First-principles data

Zr6O3N in R32, #155, R32 chemical order, 0% hetero-pairs by SevenNet-l3i5 (machine-learned potential) => volume 14.5 Å³ per atom
C12H14Ru in P212121 by PET-OMAD-S+D3(BJ) (machine-learned potential) => volume 7.9 Å³ per atom; vs expt.: volume = 8.68 Å³/atom (100 K, diffraction)
C18H10Cl2O2S2 in P-1, #2 by HSE06+D3 => volume 11.5 Å³ per atom; vs expt.: volume = 11.20 Å³/atom (130 K, diffraction)
chromium titanium aluminum carbide in P6_3/mmc, #194 by PBEsol => volume 10.6 Å³ per atom
RuCrSb2 in Pmc21, spins parallel by r²SCAN => volume 19.4 Å³ per atom
aluminum selenide in C2/c, #15 by PET-OMat-S (machine-learned potential) => volume 21.8 Å³ per atom; vs expt.: Al2Se3 (Cc): volume = 24.63 Å³/atom (diffraction)
Pt5Cu7 in Cm, #8, biaxial ε_∥ = +3%, (001) plane by r²SCAN => volume 13.4 Å³ per atom
ordered Mg0.2Cd0.4Hg0.4Se in C222_1, #20 by HSE06 => volume 28.6 Å³ per atom
LuAP in R3m, #160 by rSCAN => volume 9.9 Å³ per atom
GaAl2B2As5 in R3m by PBEsol => volume 19.0 Å³ per atom
monoclinic benzene (C6H6) in P21/c, at 1 GPa by LDA => volume 7.8 Å³ per atom; vs expt.: C6H6 (P21/c) at ambient pressure: volume = 9.30 Å³/atom (298 K, diffraction)
Pb2SnS2Te in P-3m1 by PET-OMAD-S (machine-learned potential) => volume 27.3 Å³ per atom